Computed values

| Compound | Space group | Case | Functional | Remark | Result | observed |
|---|---|---|---|---|---|---|
| tetragonal ordered InAs0.25P0.75 | I-42m | (101) slab | DFT (r2SCAN) | - | surface energy 0.87 J/m² | - |
| triclinic NaFe2SbO4(SO4)2 | P-1 | - | hybrid DFT (HSE06) | - | calculated band gap 3.79 eV | - |
| MgAl3GeN5 | Cmc21 | - | HSEsol | - | volume 10.7 Å³ per atom | - |
| tetragonal Ba3Ga2O6 | I4/mmm | - | hybrid DFT (HSE06) | - | calculated band gap 2.42 eV | - |
| monoclinic Sr2CaWO6 | - | - | hybrid DFT (HSE06) | - | calculated least direct gap 4.70 eV | band gap = 3.51 eV (double perovskite, powder, optical gap quoted from earlier work) |
| monoclinic Ca5O4Te | P21/m | - | DFT (r2SCAN) | - | volume 18.7 Å³ per atom | - |
| NiGe(OH)6 | P-1 | - | r2SCAN+U | the magnetic order is undecided | largest atomic moment 1.73 μB; magnetisation 0.00 T; lead of parallel spins over the best other order 0.0 meV per magnetic atom | - |
| orthorhombic CsNb3O8 | Pnma | - | hybrid DFT (HSE06) | - | net magnetic moment 0.00 μB per atom | - |
| tetragonal K8Tl3MgTaO3F12 | I4mm | - | DFT (r2SCAN) | - | density 4.67 g/cm³; cohesive energy 4.27 eV/atom | - |
| monoclinic V32N3 | P2/m | (203) slab | DFT (r2SCAN) | - | work function 3.74 eV | - |
| LiTiTa3N5 | C2/m | dilute O solute | DFT (r2SCAN) | - | heat of solution of O on N's site -5.30 eV; heat of solution of O on N's site at saturation -0.24 eV; change of volume by one atom of O on N's site -0.8 Å³ | - |
| 2H delafossite silver aluminum oxide | - | - | r2SCAN, without spin-orbit coupling, over all directions | - | mean electron effective mass 0.54 electron masses | - |
| cubic TaIrGe | F-43m | (111) slab | DFT (r2SCAN) | may be polar | surface energy 2.25 J/m² | - |
| YZrAs | P4/nmm | - | DFT (r2SCAN) | - | bulk modulus 96 GPa | - |
| cubic FeV2O4 | Fd-3m | - | DFT (r2SCAN) | - | formation energy -2.31 eV per atom | - |
| hexagonal RbNbS2 | P63/mmc | (0001) slab | DFT (r2SCAN) | - | surface energy 0.41 J/m² | - |
| tetragonal BaLa2Te4 | I-42d | (100) slab | r2SCAN+rVV10 | may be polar | surface energy 0.78 J/m² | - |
| orthorhombic MnFe2Sn3 | Cmmm | (110) slab | DFT (r2SCAN) | - | surface energy 1.00 J/m² | - |
| tetragonal CaPd6Ag | P4/mmm | (113) slab | DFT (r2SCAN) | - | surface energy 1.26 J/m² | - |
| HgTiO3 | R-3 | N on O's site | r2SCAN+rVV10, against HSE06's band edges | - | peak energy of the acceptor's emission 1.08 eV; defect's classical barrier to capture 0.43 eV | - |
| tetragonal SnGe15Si8 | P-42m | (113) slab | DFT (r2SCAN) | may be polar | surface energy 1.30 J/m² | - |
| tetragonal KNdCl4 | I41/amd | - | r2SCAN+rVV10 | - | density 3.27 g/cm³ | - |
| Nb5Ge3C | P63/mcm | (10-10) surface | r2SCAN+rVV10 | - | surface energy 2.39 J/m² | - |
| BaCu2O4 | Imma | - | r2SCAN+U | - | density 4.96 g/cm³ | - |